Simulation summary

Crystal  Symmetry  System  lab value  Method  Remark  Result
CaNi2GaSi  I4mm, tetragonal  -  -  PET-OMat-S (machine-learned potential)  -  energy of formation -0.54 eV/atom
WMo2ReSe8  Pmm2  -  -  rev-vdW-DF2  -  density of states within about 0.4 eV of the Fermi level 0.227 states/eV per atom
W2MoSe9  Cmmm, orthorhombic  -  -  DFT (PBE)  doubtful: it includes the strain energy of another functional's geometry  energy of formation 0.14 eV/atom
cubic TiS2  Fd-3m  +2.25% biaxial strain in the (001) plane, other dimensions held  -  DFT (PBE)  without LO-TO splitting  top optical phonon 355 cm-1
CoIrNi2Si8  R-3m, rhombohedral  uniaxial strain ε = -1% along [0001]  -  DFT (PBEsol)  -  mean transverse strain 0.280 %
Cu2AlB2  Cmmm  -  -  SevenNet-l3i5 (machine-learned potential)  without LO-TO splitting  top optical phonon 934 cm-1
BaNiS2  P4/nmm, tetragonal  -  a = 4.43, c = 8.893 Å (diffraction), density 4.93 g/cm³ (tetragonal, single crystal, from cell volume, X-ray)  DFT (PBE)  -  lattice constant a 4.422 Å; lattice constant c 8.984 Å; density 4.918 g/cm³; mean distance to the nearest neighbour 2.527 Å; shortest distance from Ni to its first shell of neighbours 2.311 Å; longest distance from Ni to its first shell of neighbours 2.339 Å
Sb2O5  P21/c, monoclinic  under an applied pressure of 10 GPa  Sb2O5 (C2/c) at ambient pressure: volume 11.37 Å³/atom (diffraction)  SevenNet-0 (machine-learned potential)  -  volume 11.1 Å³/atom
SrCuOS  Pmmm  -  -  DFT (PBE)  doubtful  density of states within about 0.2 eV of the Fermi level 0.313 states/eV per atom
Ga7P6As  Imm2, orthorhombic  uniaxial strain ε = +2% along [100]  -  GFN1-xTB (tight binding)  -  volume 22.9 Å³/atom
YSbS3  -  two-dimensional crystal  -  DFT (PBEsol)  -  mean distance to the nearest neighbour 2.601 Å; height between the outermost atoms 6.764 Å; lattice constant a 3.739 Å; lattice constant b 14.56 Å; mean distance from the Y site to its 3 nearest neighbours 2.603 Å
1T-HfS2  -  -  -  PBE+D3(BJ)  -  elastic constant C33 43.23 GPa; elastic constant C44 12.09 GPa; Poisson's ratio (Hill average) 0.209
LiBeBi  P4/nmm, tetragonal  -  -  PET-OMat-S (machine-learned potential)  -  elastic constant C44 13.55 GPa; Poisson's ratio (Hill average) 0.306; longitudinal speed of sound in a polycrystal 2.933 km/s; transverse speed of sound in a polycrystal 1.551 km/s; elastic Debye temperature 193.3 K
TiAl  P-6m2, hexagonal  biaxial ε∥ = +1.6%, (11-20) plane  unstrained TiAl (P4/mmm): band gap 0 eV (metallic, no gap)  DFT (r2SCAN)  -  calculated band gap 0.00 eV
CrMnO4  P21/m  -1.6% uniaxial strain along [001]  unstrained CrMnO4 (Cmcm): volume 12.84 Å³/atom (298 K, diffraction)  MACE-MPA-0 (machine-learned potential)  -  volume 10.6 Å³/atom
VB  Fm-3m, cubic  -  VB (Cmcm): volume 9.16 Å³/atom (295 K, diffraction)  DFT-LDA  -  volume 9.3 Å³/atom
Sb2Te3  -  two-dimensional crystal  -  DFT (PBE)  -  mean in-plane Young's modulus of the sheet 59.77 N/m
BaAg2SnS4  I222, orthorhombic  -  band gap 1.77 eV (powder, UV-Vis-NIR diffuse reflectance)  DFT (PBE)  -  calculated band gap 0.47 eV
NbSe2  P-3m1, trigonal  in the NbS2 lattice  -  PBE+D3(BJ)  -  elastic constant C13 63.38 GPa; elastic constant C33 187.8 GPa; elastic constant C44 68.49 GPa; Poisson's ratio (Hill average) 0.242
Cr3SnN  R-3m, rhombohedral  biaxial ε∥ = -1%, (11-20) plane  -  DFT (PBE)  -  lattice constant c 6.796 Å; density 7.835 g/cm³; mean distance to the nearest neighbour 2.129 Å; shortest distance from Cr to its first shell of neighbours 1.959 Å; longest distance from Cr to its first shell of neighbours 1.976 Å; strain normal to the (11-20) plane 0.707 %
marcasite FeS2  Pnnm  -1% biaxial strain in the (001) plane  unstrained FeS2 (Pa-3): static permittivity 24.11  DFT-LDA  -  static permittivity 26.1
TaMoSSe3  P3m1, trigonal  -  -  DFT (r2SCAN)  doubtful: it includes the strain energy of another functional's geometry  energy of formation -0.89 eV/atom
LiFeNbO4  Imma, orthorhombic  uniaxial strain ε = -2.4% along [100]  -  DFT-LDA  -  longest distance from Li to its first shell of neighbours 1.974 Å; mean transverse strain 0.737 %
Ru2Ge3  P-4c2, tetragonal  biaxial ε∥ = +1.5%, (001) plane  -  DFT (r2SCAN)  -  strain normal to the (001) plane -1.267 %